Simulation summary

FeBi2ScO6 (space group R3, no. 146) / WC (remark: not the ground state) / largest spin moment on one atom: 3.934 μB
TiNi4GeO8 (space group F-43m, no. 216) / PBE+U (remark: not the ground state) / largest spin moment on one atom: 1.796 μB
Ga2AlScN4 (space group R3m, no. 160), V_Ga⁰ center (site 2 of 2), +0.8% biaxial strain in the (0001) plane, 32-atom supercell / SCAN / largest spin moment on one atom: 0.381 μB
HfO2, slab model of the (001) surface, approx. thickness 8 Å, V instead of the outermost Hf / DFT-LDA / largest spin moment on one atom: 0.867 μB
Ba3CdFe2O6 (space group C2/m) / DFT (PBE) / largest spin moment on one atom: 3.045 μB
Ga2Al2PAs3 (space group P1), neutral Ga-on-As antisite (site 3 of 3), 32-atom cell / DFT (PBEsol) / largest spin moment on one atom: 0.009 μB
CrCuS2 (space group R3m, no. 160) / WC / largest spin moment on one atom: 2.653 μB [experiment: ordered moment 2.37 μB (for Cr, by neutron diffraction)]
VTl2CS(11-20) (space group P-6m2, no. 187), t_film = 6.9 Å / DFT (PBEsol) / largest spin moment on one atom: 0.823 μB
pseudobrookite-type Ti3O5(001), t_film = 5.0 Å / DFT (PBE) / largest spin moment on one atom: 0.000 μB
NiBr2 (space group R-3m, no. 166), freestanding sheet, 3-layer stack / PBE+D3(BJ) / largest spin moment on one atom: 1.369 μB
MoPtS3Se (space group Pm), sheet, 2 layers / r2SCAN+rVV10 / largest spin moment on one atom: 0.000 μB
EuS (space group Fm-3m, no. 225) / DFT (PBE) / largest spin moment on one atom: 7.053 μB
VTi3O8 (space group C2/m, no. 12) / r2SCAN meta-GGA / largest spin moment on one atom: 0.932 μB
rutile VO2(001), t_film = 7.0 Å / PBEsol+U / largest spin moment on one atom: 1.327 μB
LiCoF4 (space group P21/c), (010) surface, 9.6 Å film / DFT (PBE) (remark: not the ground state) / largest spin moment on one atom: 2.928 μB
Sn4ZnMgO10 (space group Amm2, no. 38), Ga_Sn center (site 1 of 2), site fraction 1/12 / r2SCAN meta-GGA / largest spin moment on one atom: 0.130 μB
Mn2BaSb2 (space group I4/mmm, no. 139) / DFT (PBE) / largest spin moment on one atom: 3.627 μB [experiment: ordered moment 3.83 μB (for Mn, at 6 K, by neutron diffraction, on a single crystal)]
V3MoO8 (space group Cm, no. 8) / AM05+U / largest spin moment on one atom: 1.572 μB
TiNiZn3SiO8 (space group R3m, no. 160) / DFT (PBE) / largest spin moment on one atom: 1.549 μB
MnLi6Cl8 (space group Fm-3m, no. 225) / HSE06 hybrid DFT / largest spin moment on one atom: 4.484 μB
SnRuSrBaO6 (space group I-4, no. 82) / r2SCAN meta-GGA / largest spin moment on one atom: 1.491 μB
Ni5FeO6 (space group C2/m, no. 12), Cu_Ni center (site 1 of 3), site fraction 1/10 / DFT (PBE) (remark: not the ground state) / largest spin moment on one atom: 3.601 μB
MnSiN2 (space group Pna21, no. 33) / DFT (PBEsol) / largest spin moment on one atom: 3.469 μB
VCrO2Cl2 (space group Pmm2), sheet, 3 layers / LDA+U / largest spin moment on one atom: 2.945 μB
CdO, slab model of the (110) surface, approx. thickness 9 Å, Cu instead of the outermost Cd / r2SCAN meta-GGA / largest spin moment on one atom: 0.582 μB
rock-salt BaS (space group Fm-3m, no. 225), P_S center, site fraction 1/16 / DFT (PBE) / largest spin moment on one atom: 0.781 μB
IrMnBr6 (space group C2/c, no. 15) / DFT-LDA / largest spin moment on one atom: 3.663 μB
EuSe (space group Fm-3m, no. 225) / DFT (PBE) / largest spin moment on one atom: 7.026 μB [experiment: ordered moment 6.96 μB (NaCl type, for Eu, extrapolated to 0 K)]
EuTe (space group Fm-3m, no. 225) / revPBE / largest spin moment on one atom: 7.020 μB [experiment: ordered moment 6.94 μB (NaCl type, for Eu, extrapolated to 0 K)]
CdCl2-type MnCl2, freestanding sheet, layer number N = 1 / rev-vdW-DF2 (remark: not the ground state) / largest spin moment on one atom: 4.437 μB
Bi2MnTe4 (space group R-3m, no. 166), freestanding sheet, 2-layer stack / SCAN / largest spin moment on one atom: 4.331 μB
Sn3Ge4Si5 (space group P3m1, no. 156), V_Si⁰ center (site 4 of 5), 36 atoms per supercell / RPBE / largest spin moment on one atom: 0.000 μB